[PET-MAD-S 1.6 (machine-learned potential)] Hf3Zr3CoBi2 (space group P-62m), under biaxial strain of -1% in the (0001) plane: atomic volume = 21.5 Å³ per atom
[PBEsol] RhNi6Cu5 (space group Immm): atomic volume = 11.0 Å³ per atom
[PBEsol0] KNa2Cl3 (space group P-3m1): atomic volume = 24.4 Å³ per atom
[BEEF-vdW] InB2N2P (space group P3m1): atomic volume = 11.3 Å³ per atom
[r2SCAN+D3(BJ)] TaW3S4Se4 (space group Imm2), under biaxial strain of -2.4% in the (010) plane: atomic volume = 18.9 Å³ per atom
[PBEsol] LaC2 (space group Fm-3m): atomic volume = 17.1 Å³ per atom [measured: LaC2 (I4/mmm): volume = 16.95 Å³/atom (diffraction)]
[r2SCAN] ScNiGa (space group P-62m), -1.5% [1-100] uniaxial strain: atomic volume = 15.4 Å³ per atom
[PBEsol] TaTiAl10 (space group R-3), under biaxial strain of -0.5% in the (11-20) plane: atomic volume = 15.9 Å³ per atom
[PBEsol] TiAl2 (space group Pmmn), under biaxial strain of -0.75% in the (001) plane: atomic volume = 16.1 Å³ per atom [measured: unstrained TiAl2 (Cmmm): volume = 16.09 Å³/atom (diffraction)]
[r2SCAN+D3(BJ)] C28H18P6 (space group P-1): atomic volume = 12.0 Å³ per atom
[HSEsol] AgCu2Al3In (space group Amm2): atomic volume = 15.8 Å³ per atom
[PBEsol] Sr2NdRuO6 (space group Fm-3m) (remark: doubtful): atomic volume = 13.9 Å³ per atom
[rev-vdW-DF2] SnPt3S4Se4 (space group P3m1): atomic volume = 20.7 Å³ per atom
[optPBE-vdW] TeS2 (tellurium disulfide) (space group R-3m): atomic volume = 26.2 Å³ per atom
[PET-OMat-S (machine-learned potential)] Pt3Sn (space group Fm-3m): atomic volume = 16.9 Å³ per atom [measured: Pt3Sn (Pm-3m): volume = 16.00 Å³/atom (diffraction)]
[EAM (force field)] Ti2TaCu6 (space group P6/mmm), at 4.5 GPa: atomic volume = 13.4 Å³ per atom